DFT results

We ran r2SCAN+rVV10 on Ac2O3 (P-3m1, no. 164) (at 12 GPa) and found that its average volume per atom is 16.5 Å³/atom. As measured, Ac2O3 (P-3m1) at ambient pressure has a volume of 18.16 Å³/atom (diffraction).
When SrHfAu2 (P4/mmm, no. 123) (on the lattice of SrHfPd2) is calculated with r²SCAN, the electronic DOS in a window of about ±0.2 eV centered on the Fermi energy is 0.682 states/eV per atom.